First-principles data

AlGaInSb3 in Imm2, no. 44, +1% uniaxial strain along [001] / PET-MAD-S 1.6 (machine-learned potential) (remark: without LO-TO splitting) / highest optical phonon frequency at Γ 317 cm^-1
beta-bismuth monoiodide in C2/m, no. 12, +3% biaxial strain in the (001) plane / revPBE+D3 / atomic volume 43.1 Å^3/atom; vs experimental value: unstrained BiI (C2/m): volume = 39.78 Å³/atom (diffraction)
chalcopyrite AgInSe2 in I-42d / DFT (LDA) (remark: without LO-TO splitting) / highest optical phonon frequency at Γ 214 cm^-1; vs experimental value: highest zone-centre phonon = 219 cm⁻¹ (single crystal, polarised far-infrared reflectivity at room temperature)
Ga2Ge2O7 in Fd-3m, no. 227 / DFT-PBE / mass density 5.987 g/cc / average nearest-neighbor distance 1.935 Å / lattice parameter a 9.584 Å / average Ga-site bond length (2 nearest neighbors) 2.075 Å